First-principles data

Calculations on Ni3Cr4O9 (space group C2/c) with DFT (r2SCAN) yield a calculated VBM–CBM gap of 1.89 eV.
Calculations on the point defect H_i in ThFe2SiC (space group Cmcm) with DFT (r2SCAN) yield an E_b of one added H atom of -0.47 eV, a ΔV_rel(H_i) of 1.2 Å3 and a difference in total cell magnetic moment (with minus without one interstitial H atom) of 0.03 μB.
Calculations on Tl3Hf4Zr2N4 (space group P63/mmc) with DFT (r2SCAN) yield a net magnetic moment μ of 0.00 μB/atom.
Calculations on Ti3Ag2B4 (space group P-3m1) with DFT (r2SCAN) yield an incompressibility of 162 GPa.
Calculations on Sr2CuSF3 (space group P4/nmm) with DFT (r2SCAN) yield an incompressibility of 74 GPa.
Calculations on a (100)-oriented surface of GeAs2Se4 (space group P42/m) with r2SCAN+rVV10 yield an ionization potential (IP) of 5.05 eV.
With DFT (r2SCAN), we obtain for Sc2Hf3Ir3Cu2Sn2Sb3 (space group R3m) a ρ of 10.44 g cm⁻³, an energy above the convex hull of competing phases of 8 meV/atom and a crystal binding energy relative to isolated atoms of 5.56 eV per atom.
Calculations on RbScTe2 (space group R-3m) with r2SCANh yield a calculated smallest direct band-gap energy E_g,dir of 2.25 eV, a calculated fundamental gap including spin–orbit effects of 1.41 eV, a ρ of 4.68 g cm⁻³ and an energy above the convex hull of competing phases of -45 meV/atom.
With r2SCAN+rVV10, we obtain for Mg32InBi26 (space group P-31m) a net magnetic moment μ of 0.00 μB/atom.
Calculations on Sr2AgReO6 (space group P21/c) with hybrid DFT (HSE06) yield a calculated VBM–CBM gap of 2.43 eV.
With DFT (r2SCAN), we obtain for a (0001)-oriented surface of Al2Nb6O11 (space group P-3m1) an ionization potential (IP) of 4.03 eV.
Calculations on RaLa24As23 (space group I422) with r2SCAN+rVV10 yield a volume per atom of 26.7 Å³/atom.
With DFT (r2SCAN), we obtain for BaMg2O3 (space group Immm) a G of 68 GPa and a Young's modulus E of 171 GPa.
Calculations on Ni2Al2Ge (space group P3m1) with DFT (r2SCAN) yield an incompressibility of 150 GPa.
With r2SCAN+U, we obtain for a (20-1)-oriented surface of Ca7Mg2N6 (space group C2/m) an ionization potential (IP) of 2.56 eV.
As measured, YCuTe2 (low-temperature trigonal, P-3m1) has a band gap of 0.6 eV (ceramic). With hybrid DFT (HSE06), we obtain for YCuTe2 (space group P-3m1) a calculated VBM–CBM gap of 1.57 eV.
Calculations on Fe2W2MoO12 (space group P-1) with r2SCAN+U yield an E_f of -1.96 eV per atom.
Calculations on a (101)-oriented surface of NdOsGeSi2 (space group I4mm) with DFT (r2SCAN) yield a surface energy of 1.48 J/m^2.
Calculations on In3Bi (space group Pm-3m) with r2SCAN+rVV10 yield an E_f of 0.04 eV per atom.
With r2SCAN+U, we obtain for the neutral point defect V_O in Cs8Cr3TeO16 (space group Pm) (O-rich) a ΔE_f of 1.31 eV.
Calculations on SrGd3YSi3O13 (space group P63) with r2SCAN+U, at the excited state's structure yield an energy depth of the 5d state of trivalent cerium below the conduction-band edge of 0.76 eV.
With DFT (r2SCAN), we obtain for CaScIr (space group P4/nmm) an incompressibility of 67 GPa.
With r2SCAN0, we obtain for BaMgH3Cl (space group Pnma) an E_f of -1.02 eV per atom.
In the lab, Cr2GeC (Cr2AlC type, P63/mmc) shows a band gap of 0 eV (a metal, no gap). With DFT (r2SCAN), we obtain for Cr2GeC (space group R-3m) a calculated VBM–CBM gap of 0.00 eV.